DFT results

## LiBeH3 in Cc
r2SCAN results
formation energy: -0.2 eV/atom

## Co2NbSn in Fm-3m
r2SCAN+rVV10 results
formation energy: -0.2 eV/atom

## KTaS3 in Pna21
r2SCAN+rVV10 results
formation energy: -1.3 eV/atom

## KMgFeF6 in Ima2
r2SCAN+U results
formation energy: -3.2 eV/atom

## PtTe2 in P-3m1
r2SCAN+D4 results
formation energy: -0.4 eV/atom
expt.: formation enthalpy -81 kJ/mol (powder, 298.15 K, calorimetry)

## CH3PCl3 in P1
r2SCAN+D4 results
formation energy: -0.5 eV/atom

## CsBaBiWO6 in F-43m
r2SCAN results
formation energy: -2.2 eV/atom

## hexagonal close-packed rhenium
PBE results
formation energy: 0.0 eV/atom